Crystal	Space group	Case	Functional	Remark	Result	measured
rock-salt germanium selenide	-	-	GGA-PBE	-	average volume per atom 22.7 Å³ per atom	GeSe (Pnma): volume 22.91 Å³/atom (diffraction)
rock-salt cesium chloride	-	uniaxial strain ε = +1% along [111]	GGA-PBEsol	-	unit cell dimension a 6.906 Å; ρ 3.396 g/cm³; avg. NN distance rNN 3.453 Å; shortest Cs nearest-neighbour distance 3.453 Å; maximum first-shell bond length around cesium 3.453 Å; avg. transverse strain εT -0.383 %	unstrained CsCl (halite type, Fm-3m): density 3.23 g/cm³ (high-temperature phase); unstrained CsCl (rock-salt, Fm-3m): a = 7.1 Å (high-temperature phase, above 445 C)
Al5P2As3	R3m	-	GGA-PBE	-	transverse sound velocity vt of the polycrystalline aggregate 3.694 km s⁻¹; Debye temperature ΘD from the average sound velocity 433.3 K	-
RuCu4Al10	R-3m	+1.6% biaxial strain in the (0001) plane	GGA-PBE	-	DOS within ~0.4 eV of EF 0.341 states/eV per atom	-
rhombohedral AlGaIn2O6	#146	uniaxial strain ε = +1% along [0001]	optB88-vdW	-	conduction-band effective mass 0.23 m0	-
orthorhombic ordered Ge0.375Si0.625	#25	under biaxial strain of +3% in the (001) plane	GGA-PBEsol	-	average volume per atom 21.8 Å³ per atom	-
tetragonal SnZnO2	#129	-	MACE-MPA-0+D3(BJ) (machine-learned potential)	without LO-TO splitting	maximum zone-center phonon frequency (no LO-TO splitting) 531 cm-1	-
forsterite (Mg2SiO4)	Pnma	+1.5% uniaxial strain along [100], other dimensions held	GGA-PBE	-	calculated band gap 4.60 eV	unstrained Mg2SiO4 (forsterite, olivine, Pnma): band gap 8.8 eV (approximate)